Calculated properties

In the lab, unstrained AlN (zincblende, F-43m) shows a band gap of 5.34 eV. We ran AM05 on AlN [F-43m] (-1% uniaxial strain along [110]) and found that its calculated VBM–CBM gap is 3.13 eV.

We ran DFT-HSE06 on RbK2ReO4 (rubidium potassium rhenium oxide) [I-4] (+1.6% equibiaxial strain in (001)) and found that its min. optical phonon freq. at Γ (imag. as negative) is 74.23 1/cm.

We ran DFT-r2SCAN on Sc4S [R-3m] (at 0.5 GPa) and found that its volume is 22.7 Å³ per atom.

We ran DFT-PBEsol on CdZn3Se2Te2 [P3m1] and found that its G_H is 20.42 GPa, its polycrystalline Young's modulus (Hill) is 54.12 GPa, its elastic constant C11 is 77.61 GPa, its elastic constant C12 is 39.21 GPa, its elastic constant C13 is 32.50 GPa and its elastic constant C33 is 102.6 GPa.

In experiments on FeGe (P213), the volume is 12.89 Å³/atom (diffraction). When kagome FeGe is calculated with r2SCAN+rVV10, the volume is 14.6 Å³ per atom.

We ran SevenNet-0 (machine-learned potential) on LiTeF6 [Fm-3m] and found that its G_H is 17.35 GPa, its polycrystalline Young's modulus (Hill) is 44.49 GPa, its elastic constant C11 is 58.80 GPa, its elastic constant C12 is 21.57 GPa, its elastic constant C44 is 16.56 GPa and its Poisson's ratio (Voigt–Reuss–Hill average) is 0.282.

We ran DFT-r2SCAN on Cd4GeS5 [I4/mmm] (in the Cd4SnS5 lattice) and found that its density of states N(E) averaged over approximately E_F ± 0.2 eV is 0.035 states/eV per atom.

We ran DFT-PBEsol on Ga5N4As [Imm2] and found that its incompressibility is 146 GPa.

We ran DFT-HSE06 on Lu2Ti2O7 [C2/m] (+1.5% uniaxial strain along [001]) and found that its min. optical phonon freq. at Γ (imag. as negative) is 103.2 1/cm.

In the lab, Lu2V2O7 (Fd-3m) shows a net moment of 0.176 μB/atom (at 5 K, by magnetisation measurements, on a polycrystal). We ran r2SCAN+D3(BJ) on pyrochlore Lu2V2O7 [Fd-3m] and found that its magnetization M is 0.18 μB/atom.

We ran DFT-r2SCAN on Al3BN2P2 [P-4m2] (+2.4% biaxial strain in the (001) plane) and found that its energy relative to the unstrained structure is 10.66 meV atom⁻¹ and its average in-plane stress (tensile positive) is 5.388 GPa.

We ran DFT-PBEsol on ScIrCu intermetallic [Cmcm] and found that its incompressibility is 160 GPa.

We ran PET-OMat-S (machine-learned potential) on InAg2Bi intermetallic [Pm] (at 8 gigapascals) (remark: doubtful: it relaxed to a cell whose proportions differ from the given one's by over 8%) and found that its min. optical phonon freq. at Γ (imag. as negative) is 49.75 1/cm.

When YAu intermetallic [Cmcm] is calculated with WC, the density of states N(E) averaged over approximately E_F ± 0.2 eV is 0.734 states/eV per atom and the mean carrier speed at the Fermi energy is 3.700 10⁵ m/s.

We ran AM05 on Ni3Pb intermetallic [I4/mmm] and found that its density of states N(E) averaged over approximately E_F ± 0.4 eV is 0.948 states/eV per atom.

When MgTe2 [Pnnm] is calculated with PET-OMAD-S (machine-learned potential) (remark: without LO-TO splitting), the maximum zone-center phonon frequency (no LO-TO splitting) is 237 1/cm.